Calculated properties

formula & symmetry & method & result & experiment \\
\hline
BeSnI4 & Cm & HSE06+D3 & theoretical band gap 2.58 eV & - \\
SrBeF4 & P21/c & r²SCAN & formation energy -3.92 eV/atom & - \\
Heusler Co2ZrSn & Fm-3m, no. 225 & r²SCAN & largest atomic moment 1.25 μB; magnetisation 0.38 T; size of the spin polarisation at Fermi level 100 %; lead of parallel spins over the best other order 119 meV per magnetic atom & saturation moment per atom 0.4525 μB \\
InAlS3 & Cmc21, no. 36 & r²SCAN+rVV10 & volume 22.3 Å³/atom & - \\